Simulation summary

EAM (force field) gives CoAl2 (space group P-3m1) (at 8 GPa) a cell volume per atom of 12.3 A^3/atom. PET-OMAD-S (machine-learned potential) gives ZnSn₂Se₃ (space group P3̄m1) a cell volume per atom of 23.4 A^3/atom. GFN1-xTB (tight binding) gives ordered TiS₁.₅Se₀.₅ (space group P3m1) (remark: doubtful: it relaxed to a cell whose proportions differ from the given one's by over 8%) a cell volume per atom of 17.5 A^3/atom. r²SCAN gives Cd3MnSe4 (space group Pmm2) a cell volume per atom of 27.9 A^3/atom. DFT-LDA gives BiZrBaNaO₆ (space group F4̄3m) a cell volume per atom of 14.1 A^3/atom. DFT-LDA predicts that cubic K2SiF6 (space group Fm-3m) (-1.5% uniaxial strain along [111]) has a cell volume per atom of 13.0 A^3/atom. Measurements on unstrained K2SiF6 (Fm-3m) find a volume of 14.99 Å³/atom (diffraction). GGA-PBEsol gives EuAgAs (space group P63/mmc) a cell volume per atom of 22.3 A^3/atom. Experiment gives EuAgAs (P63/mmc) a volume of 23.86 Å³/atom (diffraction). GGA-PBE gives In₂AuPtGe₂ (space group R3̄m) (-0.8% strain applied along the [112̄0] axis) a cell volume per atom of 22.0 A^3/atom. GGA-PBEsol gives ordered PtSSe₀.₂₅Te₀.₇₅ (space group R3m) a cell volume per atom of 24.0 A^3/atom. GGA-PBEsol gives Pd₂LaSb₂ (space group P4/nmm) a cell volume per atom of 22.3 A^3/atom. SevenNet-l3i5+D3(BJ) (machine-learned potential) predicts that PbGeSi₂O₈ (space group C2) has a cell volume per atom of 14.9 A^3/atom. MACE-MPA-0+D3(BJ) (machine-learned potential) predicts that BiSb3Se2Te4 (space group R3m) has a cell volume per atom of 30.3 A^3/atom.